Crystal & Space group & System & lab value & Method & Result \\
\hline
aluminum selenide Al$_{2}$Se$_{3}$ & Cc & +2% equibiaxial strain in (001) & unstrained Al2Se3 (Cc): band gap = 3.1 eV & GGA-PBEsol & theoretical smallest direct gap 1.834 eV \\
Cd$_{4}$ZnSeTe$_{4}$ & R3m & - & - & Stillinger-Weber (force field) & lowest zone-centre optic mode frequency (negative when imaginary) 30.36 cm-1 \\
MgNaAgSnS4 & I-4 & +1.6% uniaxial strain along [001] & - & GGA-PBEsol & lowest zone-centre optic mode frequency (negative when imaginary) 48.48 cm-1; one-third of the trace of the high-frequency dielectric tensor 5.631; long-wavelength refractive index n$_{∞}$ averaged over polarisation directions 2.373 \\
Pb2SnBr6 & R-3m & - & - & LDA & lowest zone-centre optic mode frequency (negative when imaginary) 18.04 cm-1 \\